Benchmark for K2NaAlF6 (Fm-3m)

Volume: calculated: SevenNet-l3i5 (machine-learned potential) 14.05 Å³/atom; the RPA on the volume (on PBEsol's orbitals) 13.34 Å³/atom; r2SCAN 13.21 Å³/atom; PBE0 13.6 Å³/atom; PBE 14.07 Å³/atom; PBEsol 13.39 Å³/atom; CHGNet 0.3.0 (machine-learned potential) 14.05 Å³/atom; HSE06 13.62 Å³/atom; LDA 12.33 Å³/atom; PET-MAD-S 1.6 (machine-learned potential) 13.19 Å³/atom; AFQMC on the volume (with the RPA's size correction and r2SCAN's curve) 13.15 Å³/atom; PET-OMat-S (machine-learned potential) 14.07 Å³/atom; MACE-MPA-0+D3(BJ) (machine-learned potential) 13.58 Å³/atom; r2SCAN0 12.98 Å³/atom | expt.: 13.36 Å³/atom (diffraction)
Highest zone-center phonon (calculated without LO-TO splitting): calculated: PBE 550.4 cm⁻¹; r2SCAN+rVV10 599 cm⁻¹; r2SCAN 590.3 cm⁻¹; PBEsol 574.2 cm⁻¹ | expt.: 590 cm⁻¹ (infrared band)
Lattice constant a: calculated: r2SCAN 8.068 Å; PBEsol 8.118 Å; PBE 8.257 Å | expt.: 8.116 Å (diffraction); 8.118 Å (295 K, powder X-ray diffraction)
Density: calculated: PBEsol 3.003 g/cm³; PBE0 2.96 g/cm³; r2SCAN+rVV10 3.1 g/cm³; r2SCAN+U 3.04 g/cm³; r2SCAN0 3.1 g/cm³; r2SCAN 3.04 g/cm³; PBE 2.85 g/cm³ | expt.: 2.99 g/cm³ (elpasolite, measured specific gravity); 3.002 g/cm³ (elpasolite, calculated from X-ray cell)